DFT results

- PbHfO3 (Pbam): HSE06+D3 isotropic shear modulus 83.3 GPa, isotropic Young's modulus 210 GPa, isotropic Poisson's ratio 0.258, elastic constant C11 220 GPa, elastic constant C12 99.4 GPa, elastic constant C13 66.5 GPa
- Na2Mg(CO3)2 (R-3): r2SCAN cohesive energy 5.31 eV per atom
- C15 ZrCr₂: revTPSS energy of formation 0.0 eV per atom
- monoclinic Rb₅Li₆B₁₁O₂₂ (C2): r2SCANh volume 12 Å³ per atom [experimental value: volume = 12.34 Å³/atom (153 K, diffraction)]
- orthorhombic Ag₂GeS₃ (Cmc2₁), structure from r2SCAN relaxation: PBE0 calculated least direct gap 2.45 eV [experimental value: smallest direct gap = 2.13 eV (powder, UV-vis diffuse reflectance)]
- rock-salt MgS: SCAN TO phonon at Γ 239 cm⁻¹ [experimental value: zone-centre TO phonon = 237 cm⁻¹ (NaCl type)]
- rock-salt SrS (Fm-3m): revPBE lattice constant a 6.117 Å [experimental value: a = 6.02 Å (cubic)]
- rock-salt RbCl: AM05 longitudinal speed of sound 2.96 km/s, transverse speed of sound 1.68 km/s, Debye temperature 164 K [experimental value: longitudinal speed of sound = 3.094 km/s (rock salt, 300 K, Hill average from single-crystal stiffnesses, ultrasonic pulse), transverse speed of sound = 1.643 km/s (rock salt, 295 K, Hill average from single-crystal stiffnesses, ultrasonic pulse), Debye temperature = 165 K (calorimetric, limit T to 0 K)]
- α-Li2IrO3 (C2/m): SCAN energy of formation -1.6 eV per atom
- delafossite CuAlO₂ (R3̄m): RPBE static permittivity 10 [experimental value: static permittivity = 9.3 (single crystal, in the basal plane, infrared reflectance and fringe fit)]
- Sr2SnS3F2 (Pnma): r2SCAN+rVV10, corrected for spin-orbit coupling energy of formation -2.5 eV per atom
- rhombohedral Tl₂O (R3̄m): BLYP (remark: it relaxed far from the starting structure) energy of formation -0.7 eV per atom [experimental value: formation enthalpy = -179 kJ/mol, or -0.618 eV/atom (298 K)]
- alpha-Bi₂Te₃, lattice parameters and atomic positions from r2SCAN+rVV10: G0W0@HSE06 calculated band gap 0.9 eV [experimental value: band gap = 0.13 eV (tetradymite-type, 300 K)]
- tetragonal BaMoO₄: PBE calculated least direct gap 4.02 eV [experimental value: optical gap = 4.3 eV (scheelite, powder, solid-state synthesis at 900 C, crystallite size 154 nm, UV-Vis absorption)]
- beta-Mo₂N: PBE+U volume 14 Å³ per atom [experimental value: volume = 11.76 Å³/atom (diffraction)]
- tetragonal BaMn₂Sb₂ (I4/mmm): r2SCAN+rVV10, corrected for spin-orbit coupling energy of formation -0.7 eV per atom
- cotunnite-type SnCl2 (Pnma): PET-MAD (a learned potential that was trained on r2SCAN), at its own relaxed structure and not DFT's energy of formation -1.1 eV per atom [experimental value: formation enthalpy = -325 kJ/mol, or -1.12 eV/atom (298 K)]
- cubic KF (Fm3̄m): r2SCAN+rVV10 cohesive energy 3.87 eV per atom [experimental value: cohesive energy = 175.8 kcal/mol, or 3.812 eV per atom (experimental atomization energy per formula unit)]
- orthorhombic Th₂S₃ (Pnma): LAK lattice constant a 10.987 Å, lattice constant b 3.961 Å, lattice constant c 11.262 Å [experimental value: a = 10.99, b = 3.96, c = 10.85 Å (diffraction, on the paper's own axes)]
- orthorhombic AgIO₃ (Pca2₁), lattice parameters and atomic positions from r2SCAN+rVV10: B3LYP calculated least direct gap 4.21 eV [experimental value: band gap = 3.4 eV (approximate value)]
- CdI2-type MgI2 (P-3m1): r2SCAN+rVV10 energy of formation -1.2 eV per atom [experimental value: formation enthalpy = -1.258 eV/atom (298 K)]
- rhombohedral PdCrO₂ (R3̄m): PBEsol (remark: in its own antiferromagnetic order) net moment 0.0 μB per atom
- δ-TiH₂: r2SCAN energy of formation -0.5 eV per atom [experimental value: formation enthalpy = -130.3 kJ/mol (reaction calorimetry with H2 gas at 323 K)]
- Ta4AlC3 (P63/mmc): B3LYP volume 13 Å³ per atom [experimental value: volume = 12.64 Å³/atom (293 K, diffraction)]